[r2SCAN] Mn5Fe3 intermetallic in Cmmm: magnetic moment per atom = 1.10 μ_B/atom
[r²SCAN+rVV10] Ag2ZnSnS4 in I-4: magnetic moment per atom = 0.00 μ_B/atom
[HSEsol] PbMg16Cd7Te8Se16 in Pm: magnetic moment per atom = 0.00 μ_B/atom
[r2SCAN] Sr3Ag2Ge3 in Cmcm: magnetic moment per atom = 0.00 μ_B/atom
[r2SCAN] La3FeO6 (lanthanum iron oxide) in Cmc2_1: magnetic moment per atom = 0.50 μ_B/atom
[r²SCAN+D4] HfMo2O8 in P-31c: magnetic moment per atom = 0.00 μ_B/atom
[HSE06] Ga3AlP4 (gallium aluminum phosphide) in I-42m: magnetic moment per atom = 0.00 μ_B/atom
[r2SCAN] Co2N (cobalt nitride) in P4/mmm: magnetic moment per atom = 0.99 μ_B/atom
[r²SCAN+rVV10] TlGaS (thallium gallium sulfide) in P31m: magnetic moment per atom = 0.00 μ_B/atom
[r²SCANh] Ca4CuGa3 in Pmm2: magnetic moment per atom = 0.00 μ_B/atom
[r2SCAN] CaAl2As2O7 in R-3c: magnetic moment per atom = 0.00 μ_B/atom
[r2SCAN] La2AgAl3 in R-3m: magnetic moment per atom = 0.00 μ_B/atom
[r2SCAN] Ta7Nb5 intermetallic in Cmmm: magnetic moment per atom = 0.00 μ_B/atom
[HSE06] NaBaYSe3 (sodium barium yttrium selenide) in Cmcm: magnetic moment per atom = 0.00 μ_B/atom
[r²SCAN+rVV10] Zn(BF4)F in C2/c: magnetic moment per atom = 0.00 μ_B/atom
[r2SCAN] Mo3P (molybdenum phosphide) in C2/m: magnetic moment per atom = 0.00 μ_B/atom
[r²SCAN+U] dolerophanite (Cu2O(SO4)): magnetic moment per atom = 0.00 μ_B/atom [measured: CuS0.5O2.5 (alloy, C2/m): saturation moment per atom = 0.0575 μB (along b, 1.5 K, neutron diffraction)]
[r2SCAN] Rb2SnP2 (rubidium tin phosphide) in Ibam: magnetic moment per atom = 0.00 μ_B/atom
[HSE06] Bi2O3 (bismuth oxide) in P-42_1c: magnetic moment per atom = 0.00 μ_B/atom
[r²SCAN+rVV10] BiMg2O2(PO4) in Cmcm: magnetic moment per atom = 0.00 μ_B/atom
[r2SCAN] monoclinic Cu6Sn5: magnetic moment per atom = 0.00 μ_B/atom
[r²SCAN+rVV10] YInSe3 (yttrium indium selenide) in R3m: magnetic moment per atom = 0.00 μ_B/atom
[r2SCAN] SrZnB2O5 in P-1: magnetic moment per atom = 0.00 μ_B/atom
[r2SCAN] TbDy intermetallic in P-6m2 (remark: 4f moments left out; the magnetic order is undecided): magnetic moment per atom = 0.00 μ_B/atom
[r2SCAN] NbNi6Te2 (niobium nickel telluride) in I4mm: magnetic moment per atom = 0.00 μ_B/atom
[r2SCAN] SrAg in Pnma: magnetic moment per atom = 0.00 μ_B/atom
[r²SCAN+rVV10] Sr2TaO3N in Immm: magnetic moment per atom = 0.00 μ_B/atom
[r2SCAN] La3Si4 (lanthanum silicide) in Immm (remark: the magnetic order is undecided): magnetic moment per atom = 0.09 μ_B/atom
[r2SCAN] PbGe(BO3)2 in R-3: magnetic moment per atom = 0.00 μ_B/atom
[r2SCAN] TmMgGa intermetallic in P-62m (remark: 4f moments left out): magnetic moment per atom = 0.00 μ_B/atom
[r2SCAN] β-V2N: magnetic moment per atom = 0.00 μ_B/atom
[r2SCAN] Sc4SiSe3 in I4/mmm: magnetic moment per atom = 0.00 μ_B/atom